Relaxed structures from a DFT study of Ga on Sb's site in Sb2Se3 (Pnma)

They can include metastable forms and reference structures, such as a clean host or a free molecule. Learned potentials proposed many of the starting structures, and made any amorphous part.

A periodic cell (GaSb23Se36), relaxed in r2SCAN+rVV10:
60
Lattice="0 0 -11.609 0 -11.9659 0 -12.0115 0 0" pbc="T T T"
Sb -4.237 -8.969 -11.259
Sb -4.235 -0.962 -11.255
Sb -4.31 -4.962 -11.144
Se -10.52 -5.039 -10.963
Se -10.463 -9.014 -10.949
Se -10.479 -1.067 -10.942
Se -6.716 -9.173 -10.362
Se -6.708 -0.771 -10.355
Se -6.679 -4.982 -10.069
Sb -11.663 -11.012 -9.613
Sb -11.702 -7.038 -9.63
Sb -11.716 -3.032 -9.622
Se -3.465 -10.954 -9.398
Se -3.542 -7.009 -9.359
Se -3.556 -2.936 -9.352
Se -9.503 -10.991 -8.031
Se -9.54 -6.999 -8.041
Se -9.548 -3.021 -8.043
Sb -5.612 -10.935 -7.789
Sb -5.695 -6.965 -7.79
Sb -5.71 -2.945 -7.776
Se -0.662 -8.988 -7.266
Se -0.671 -4.997 -7.269
Se -0.667 -0.998 -7.273
Se -4.569 -4.947 -6.461
Se -4.478 -8.935 -6.412
Se -4.485 -0.961 -6.412
Sb -10.283 -9 -6.236
Sb -10.293 -5.016 -6.237
Sb -10.288 -1.03 -6.24
Sb -1.748 -10.957 -5.338
Sb -1.758 -6.971 -5.349
Sb -1.757 -2.979 -5.349
Se -7.539 -10.984 -5.177
Se -7.616 -7.032 -5.115
Se -7.626 -2.959 -5.119
Se -11.38 -10.979 -4.287
Se -11.391 -6.985 -4.298
Se -11.39 -3.008 -4.301
Sb -6.376 -9.007 -3.795
Sb -6.491 -4.999 -3.752
Sb -6.385 -0.994 -3.798
Se -2.484 -8.959 -3.532
Se -2.555 -4.979 -3.544
Se -2.477 -1.001 -3.531
Se -8.619 -4.973 -2.202
Se -8.445 -9.182 -2.065
Sb -0.313 -8.937 -1.974
Sb -0.389 -4.964 -1.977
Sb -0.308 -0.987 -1.968
Se -8.454 -0.782 -2.045
Se -5.018 -10.954 -1.691
Se -5.393 -6.95 -1.49
Se -5.391 -3.002 -1.486
Ga -7.195 -10.966 -0.695
Se -1.456 -10.94 -0.6
Se -1.558 -6.963 -0.618
Se -1.556 -2.952 -0.616
Sb -7.771 -7.047 -0.402
Sb -7.767 -2.917 -0.398
